{"compound": "MgHg4S5", "space_group": "I-4m2", "method": "r2SCAN+rVV10", "modulus of elasticity in shear [GPa]": 14, "modulus of elasticity in tension [GPa]": 40}
{"compound": "orthorhombic yttrium manganate", "space_group": "Pnma, no. 62", "method": "r2SCAN", "remark": "without scattering by spins", "a-axis lattice thermal conductivity at room temperature (r2SCAN, phonon BTE) [W/m-K]": 4.97, "BTE-calculated b-direction phonon thermal conductivity κph at room temperature in r2SCAN [W/m-K]": 6.94, "c-axis lattice thermal conductivity at room temperature from the Boltzmann transport equation with r2SCAN [W/m-K]": 5.97, "mean κ_lat at room temperature with no phonon–isotope scattering (r2SCAN phonon BTE) [W/m-K]": 5.97, "κL along the highest-κ direction at room temperature (r2SCAN, BTE) [W/m-K]": 6.94}
{"compound": "Sn2AlNb5", "space_group": "I4/mcm, no. 140", "method": "r2SCAN", "theoretical E_gap [eV]": 0.00}
{"compound": "silver tetrathioarsenate", "space_group": "I-42m, no. 121", "experiment": "Ag3AsS4 (Pmn21): volume = 22.33 Å³/atom (diffraction)", "method": "r2SCAN+rVV10", "volume per atom [A^3/atom]": 22.3}